Crystal & Space group & System & Theory & Remark & Result & experimental value \\
\hline
In2NbBr6 & C2/m & - & LAK & - & DOS within ~0.2 eV of EF 1.034 states/eV per atom & - \\
Fe5CoNi & Cm & -3% biaxial strain in the (100) plane & optB88-vdW & - & DOS within ~0.2 eV of EF 0.922 states/eV per atom; spin polarization around the Fermi energy -57.36 %; largest atomic spin magnetic moment 2.630 Bohr magnetons & - \\
tetragonal intermetallic Co5GaAl4 & P4/mmm & - & SOGGA & - & DOS within ~0.2 eV of EF 0.496 states/eV per atom & - \\
orthorhombic intermetallic ScNiAl2 & Cmcm & - & revTPSS & - & DOS within ~0.2 eV of EF 0.430 states/eV per atom & - \\
monoclinic Mo2S3 (dimolybdenum trisulfide) & P2_1/m & biaxially strained by +1.5% in the (001) plane & GFN1-xTB (tight binding) & doubtful: it relaxed to a cell whose proportions differ from the given one's by over 8% & DOS within ~0.2 eV of EF 0.278 states/eV per atom; energy relative to the unstrained structure 3.896 meV/atom; avg. in-plane stress (+ = tension) 2.192 GPa & - \\
tetragonal intermetallic Sc5CoGa4 & P4/mmm & biaxially strained by -3% in the (001) plane & SCAN & - & DOS within ~0.2 eV of EF 0.394 states/eV per atom; spin polarization around the Fermi energy 10.12 %; largest atomic spin magnetic moment 1.383 Bohr magnetons & - \\
cubic Mn (manganese metal) & Im-3m & at a pressure of 10 GPa & WC & - & DOS within ~0.2 eV of EF 1.927 states/eV per atom; average Fermi velocity 3.107 10⁵ m/s; spin polarization around the Fermi energy 30.16 %; largest atomic spin magnetic moment 0.560 Bohr magnetons; ΔH relative to P63/mmc 106.1 meV/atom & Mn (I-43m) at ambient pressure: ordered moment = 0.6 μB (for Mn) \\
tetragonal Ir3Si (iridium silicide) & I4/mcm & -3% biaxial strain parallel to (110), zero out-of-plane strain & OFR2 & - & DOS within ~0.2 eV of EF 0.533 states/eV per atom & - \\
ThSi2-type BaGe2 & I41/amd & - & r2SCAN meta-GGA & - & DOS within ~0.2 eV of EF 0.368 states/eV per atom; G_VRH 22.66 GPa; Hill Young's modulus EH 58.10 GPa; elastic constant C11 68.97 GPa; elastic constant C12 34.04 GPa; elastic constant C13 24.02 GPa & - \\
monoclinic intermetallic Rh6Pt & C2/m & ε_[010] = -0.8%, uniaxial & HSE06 hybrid DFT & - & DOS within ~0.2 eV of EF 0.891 states/eV per atom; energy relative to the unstrained structure 0.927 meV/atom; uniaxial tensile stress (negative in compression) -2.685 GPa & - \\
hexagonal intermetallic YPd2Al & P6_3/mmc & +2% biaxial strain parallel to (0001), zero out-of-plane strain & WC & - & DOS within ~0.2 eV of EF 0.574 states/eV per atom & - \\
rhombohedral Sr2CoGe (strontium cobalt germanide) & R3m & ε_[0001] = +2%, uniaxial & GGA-PBEsol & - & DOS within ~0.2 eV of EF 1.020 states/eV per atom & - \\
rhombohedral Cd4SnSTe4 & R-3m & - & r²SCAN-L & - & DOS within ~0.2 eV of EF 0.139 states/eV per atom & - \\
tetragonal intermetallic PrAgAl3 & I4mm & - & PBEsol+U & doubtful: the cell isn't fully relaxed & DOS within ~0.2 eV of EF 1.876 states/eV per atom; spin polarization around the Fermi energy 86.67 %; largest atomic spin magnetic moment 1.813 Bohr magnetons & - \\
Pt & R-3m & - & r2SCAN meta-GGA & - & DOS within ~0.2 eV of EF 1.685 states/eV per atom; average Fermi velocity 3.840 10⁵ m/s & - \\
trigonal intermetallic NiAgPd2In2 & P3m1 & biaxially strained by -1% in the (11-20) plane & TM & - & DOS within ~0.2 eV of EF 0.446 states/eV per atom & - \\